Simulation summary

At the PBEsol level, Ir3Co4Rh intermetallic (P4mm) (at a pressure of 4.5 GPa) shows a volume of 12.0 Å³ per atom. According to EAM (force field), Ag8Cu intermetallic (C2/m) (biaxial ε_∥ = +1.5%, (100) plane) has a volume of 16.8 Å³ per atom. At the PBEsol level, lithium scandium lead oxide (LiScPb2O6) (R3) shows a volume of 12.5 Å³ per atom. According to PET-OMat-S (machine-learned potential), BaPtZnGa2 intermetallic (I-4m2) has a volume of 22.5 Å³ per atom. At the PET-MAD-S 1.6 (machine-learned potential) level, Au3In2 intermetallic (R-3m) (remark: doubtful: it relaxed to a cell whose proportions differ from the given one's by over 8%) shows a volume of 21.9 Å³ per atom. According to r2SCAN, NiPtAu2Ag4 intermetallic (Pm) (biaxial ε_∥ = +3%, (001) plane) has a volume of 16.7 Å³ per atom. According to MACE-MPA-0 (machine-learned potential), magnesium palladium oxide (Mg2PdO4) (Cmmm) has a volume of 11.4 Å³ per atom. According to HSE06, Ti2Ag2CoCuAl2 (P-4m2) (remark: doubtful) has a volume of 15.0 Å³ per atom. According to HSE06, SnZn5Se2Te4 (P3m1) has a volume of 29.0 Å³ per atom. In the lab, ZnSe (F-43m) shows a volume of 22.76 Å³/atom (diffraction). According to SevenNet-l3i5 (machine-learned potential), 4H-zinc monoselenide (initially P63mc, polymorph 2) has a volume of 23.7 Å³ per atom. At the rev-vdW-DF2 level, Hf3PtS2Se6 (P2/m) (+0.5% strain applied along the [010] axis) shows a volume of 23.5 Å³ per atom. At the PBEsol level, titanium cadmium iodide (Ti2CdI4) (C2/m) shows a volume of 32.0 Å³ per atom.